Computed values

TaW2 (P-3m1, trigonal); DFT-LDA (remark: doubtful: it includes the strain energy of another functional's geometry); formation energy: -0.09 eV/atom
Cs2ClF (P4/mmm, tetragonal); DFT (PBEsol); density: 3.780 g/cm³; mean distance to the nearest neighbour: 3.276 Å; mean distance from F to its 6 nearest neighbours: 3.276 Å; mean distance from Cl to its 6 nearest neighbours: 3.276 Å
zinc-blende CdTe (F-43m), +1.5% biaxial strain in the (001) plane; DFT (PBEsol); lowest optical phonon at the zone centre (negative if imaginary): 137.7 cm⁻¹; mean lattice thermal conductivity at 300 K: 6.375 W/(m K); lattice thermal conductivity across the c axis at 300 K: 6.426 W/(m K); lattice thermal conductivity along the c axis at 300 K: 6.272 W/(m K); mean lattice thermal conductivity at 300 K with a single isotope of each element: 6.516 W/(m K); vs experimental value: unstrained CdTe (F-43m): thermal conductivity = 0.06 W/(cm K) (298 K, approximate value), thermal conductivity = 5.714 W/(m K) (295 K, photopyroelectric); unstrained CdTe (zincblende, F-43m): thermal conductivity = 0.06 W/(cm K), or 6 W/(m K)
HfNiGe (F-43m, cubic); PET-OMat-S (machine-learned potential) (remark: without LO-TO splitting); highest zone-center phonon frequency: 237 cm-1
wurtzite indium monoantimonide, initial space group Cmc21; PET-OMAD-S (machine-learned potential); transverse speed of sound in a polycrystal: 1.843 km/s; elastic Debye temperature: 188.4 K; vs experimental value: InSb (F-43m): transverse speed of sound = 1.91 km/s (293 K), Debye temperature = 200 K (calorimetric, limit at 0 K)
NbWC2 (P-6m2, hexagonal); DFT (r2SCAN); theoretical band gap: 0.00 eV
CdAs2O6 (cadmium metaarsenate) (P-31m, trigonal), +1.5% uniaxial strain parallel to [0001]; HSE06@PBE; theoretical band gap: 3.88 eV
TiRuAl2 (F-43m, cubic); r²SCAN+SOC; formation energy: -0.64 eV/atom
GeSiC2 (R3m), -1.2% biaxial strain in the (11-20) plane; revTPSS (remark: doubtful: the gap is so narrow that the bands may be crossed or inverted); theoretical smallest direct gap: 1.759 eV
CuAl (Pm-3m, cubic); EAM (force field); volume: 14.0 Å³/atom; vs experimental value: CuAl (C2/m): volume = 14.03 Å³/atom (diffraction)
BeZn2S3 (P3m1), +3% biaxial strain in the (10-10) plane, other dimensions held; GLLB-SC; hole mass (harmonic mean over directions): 0.501 m_e
AlBAs2 (P-4m2, tetragonal); DFT (PBE); volume: 18.5 Å³/atom
InN (indium mononitride); PET-MAD-S 1.6 (machine-learned potential); volume: 15.5 Å³/atom; vs experimental value: volume = 15.39 Å³/atom (diffraction)
In3BSb4 (P-43m, cubic); PET-OMAD-S (machine-learned potential); Vickers hardness (empirical estimate): 3.434 GPa; longitudinal speed of sound in a polycrystal: 3.724 km/s; transverse speed of sound in a polycrystal: 1.961 km/s; elastic Debye temperature: 211.1 K
NaInSe2 (R-3m, rhombohedral); DFT (PBEsol) (remark: without LO-TO splitting); highest zone-center phonon frequency: 200 cm-1
HgF2 (mercury difluoride) (Fm-3m, cubic), at 1.5 gigapascals; PBE0@PBE; theoretical smallest direct gap: 3.753 eV
wurtzite GeC (P63mc), +2% biaxial strain in the (0001) plane, other dimensions held; DFT (PBEsol); theoretical smallest direct gap: 2.325 eV
B2 MgAg (Pm-3m), at 5 GPa; DFT (PBEsol); phonon-limited resistivity at 300 K: 3.2 μΩ cm; vs experimental value: MgAg (Pm-3m) at ambient pressure: resistivity = 4.873 μΩ cm
Pb2SnS3 (P-3m1); DFT-LDA; formation energy: -0.59 eV/atom
NiRuAl2 (Fm-3m); DFT (PBE); theoretical band gap: 0.00 eV
Ta2RuAg (I4/mmm); DFT (r2SCAN); volume: 16.3 Å³/atom
hexagonal diamond Si (P63/mmc), +2.4% uniaxial strain along [11-20]; hybrid DFT (HSE06) (remark: doubtful: the step to a band edge, which was taken from another method's bands, may not hold here); theoretical smallest direct gap: 1.376 eV; vs experimental value: unstrained Si (diamond structure, Fd-3m): smallest direct gap = 3.35 eV (at Gamma point)
Sc2BC2 (I4/mmm, tetragonal); DFT (PBEsol); resistivity times mean free path, ρλ (along c): 10.18 10⁻¹⁶ Ω m²
ordered Ga0.5Al0.5N (R3m, rhombohedral), +1% uniaxial strain parallel to [1-100]; DFT (PBEsol); lattice constant a: 3.161 Å; lattice constant c: 15.36 Å; density: 4.707 g/cm³; mean distance to the nearest neighbour: 1.908 Å; shortest distance from N to its first shell of neighbours: 1.890 Å; longest distance from N to its first shell of neighbours: 1.959 Å